Simulation summary

BaBiTe2F (C2/m) by HSE06+D3(BJ) → calculated bandgap 0.96 eV
niobium(IV) selenide (P63mc, no. 186), +1% uniaxial strain along [11-20], other dimensions held by rev-vdW-DF2 → calculated bandgap 0.00 eV [experiment: unstrained NbSe2 (P63/mmc): band gap 0 eV (a metal, no gap)]
TiCo2As2 (P-3m1, no. 164), +1.5% uniaxial strain along [1-100] by r2SCAN+rVV10 → calculated bandgap 0.00 eV
Sc2Al3InN6 (P1, no. 1), on the lattice of Ga2Al3InN6 by HSE → calculated bandgap 4.17 eV
Cu4InSn2Sb (Pmm2, no. 25) by HSE → calculated bandgap 0.00 eV
La3In3Si (Imm2) by r²SCAN → calculated bandgap 0.00 eV
ScPb2TaO6 (P4/mbm, no. 127), -3% uniaxial strain along [100] by HSE → calculated bandgap 2.87 eV
SrAu2S2 (P-3m1, no. 164) by r2SCAN50 → calculated bandgap 2.43 eV
elemental sulfur (P3221, no. 154), +3% biaxial strain in the (11-20) plane by TASK → calculated bandgap 2.52 eV [experiment: unstrained S (native sulfur, Fddd): band gap 2.6 eV (approximate)]
Al2Ga2Sb3As (P3m1, no. 156) by HSE → calculated bandgap 0.63 eV
MgZnSn2Sb4 (I-4, no. 82) by HSE → calculated bandgap 0.68 eV
C8H4Cl2N2 (C2/c, no. 15), at 4 GPa by r2SCAN+D3(BJ) → calculated bandgap 2.26 eV
stannic sulfide (R-3m, no. 166) by vdW-DF → calculated bandgap 1.38 eV [experiment: SnS2 (P-3m1): band gap 2.21 eV (single crystal, grown by chemical vapor transport)]
chalcopyrite AgAlS2 (I-42d), -2% biaxial strain in the (100) plane by HSE → calculated bandgap 3.18 eV [experiment: unstrained AgAlS2 (I-42d): band gap 3.13 eV (single crystal, room-temperature gap)]
cooperite (platinous sulfide) by rSCAN → calculated bandgap 0.71 eV [experiment: optical gap 0.8 eV (tetragonal, B17, polycrystal)]
Hg5Se4Te (P3m1), -1% uniaxial strain along [0001] by HSE03 → calculated bandgap 0.00 eV